DFT results

Compound & Symmetry & Case & Method & Remark & Formation energy [eV atom⁻¹] & experiment \\
\hline
Pd$_{6}$Si$_{2}$Ge & P$\bar{6}$ & - & AM05 & - & -0.7 & - \\
In$_{3}$Ni$_{2}$ & P$\bar{3}$m1 & - & DFT-PBEsol & - & -0.2 & formation enthalpy = -104 kJ/mol (at 298 K) \\
Sr3AlN3 & P63/m & - & DFT-PBEsol & - & -0.9 & - \\
GaIn$_{2}$As$_{2}$Sb & Imm2 & - & PET-MAD-S 1.6 (machine-learned potential) & - & -0.3 & - \\
VFeS$_{2}$Te$_{2}$ & Cm & - & PBE+D3(BJ) & - & -0.5 & - \\
Ti$_{3}$ZrO$_{8}$ & C222 & - & DFT-PBEsol & doubtful: it includes the strain energy of another functional's geometry & -3.2 & - \\
AlGaN$_{2}$ & P3m1 & - & DFT (LDA) & doubtful: it includes the strain energy of another functional's geometry & -1.3 & - \\
Cu$_{5}$Ni$_{2}$ & C2/m & - & DFT-PBE & - & 0.0 & - \\
IrRu$_{2}$VO$_{8}$ & Pm & - & revPBE & doubtful: it includes the strain energy of another functional's geometry & -1.1 & - \\
ZrWTe$_{4}$ & Pmn2$_{1}$ & - & DFT (LDA) & doubtful: it includes the strain energy of another functional's geometry & -0.4 & - \\
hexagonal Pd$_{2}$Ge & - & - & SCAN & doubtful: it includes the strain energy of another functional's geometry & -0.6 & - \\
Ba2YNbO6 & Fm-3m & - & DFT-PBE & - & -3.1 & - \\
Mo$_{4}$Cu$_{4}$NaK$_{3}$N$_{8}$ & I$\bar{4}$m2 & - & PET-OMAD-S (machine-learned potential) & - & 0.0 & - \\
InNaTe$_{2}$ & I4/mcm & - & DFT-PBE & doubtful: it includes the strain energy of another functional's geometry & -0.6 & - \\
Al$_{3}$GaZnMgO$_{8}$ & R3m & - & DFT-PBE & doubtful: it includes the strain energy of another functional's geometry & -2.5 & - \\
NbTiHfN$_{3}$ & Imm2 & - & DFT-PBEsol & - & -1.7 & - \\
BiSb$_{5}$Se$_{3}$Te$_{6}$ & Cm & isolated sheet, 1 layer thick & revPBE+D3(BJ) & doubtful: it includes the strain energy of another functional's geometry & -0.1 & - \\
Ti$_{2}$ZrHfPb$_{4}$O$_{12}$ & Imm2 & - & MACE-MPA-0 (machine-learned potential) & - & -2.6 & - \\
Ga$_{3}$Fe & P4$_{2}$/mnm & - & PET-OMat-S+D3(BJ) (machine-learned potential) & - & -0.3 & formation enthalpy = -99.2 kJ/mol (powder, 298 K, direct synthesis calorimetry) \\
Al$_{5}$PAs$_{3}$Sb & R3m & - & PET-MAD-S 1.6+D3(BJ) (machine-learned potential) & - & -0.5 & - \\
NiCo$_{2}$VSi$_{2}$ & Pmn2$_{1}$ & - & DFT-PBE & - & -0.5 & - \\
Ca$_{2}$PI & R$\bar{3}$m & - & AM05 & doubtful: it includes the strain energy of another functional's geometry & -1.5 & - \\
Ni$_{2}$CoSi$_{6}$ & P$\bar{3}$m1 & - & DFT-PBE & - & -0.4 & - \\
Ta$_{3}$HfC$_{4}$ & P$\bar{4}$3m & - & DFT-PBEsol & - & -0.1 & - \\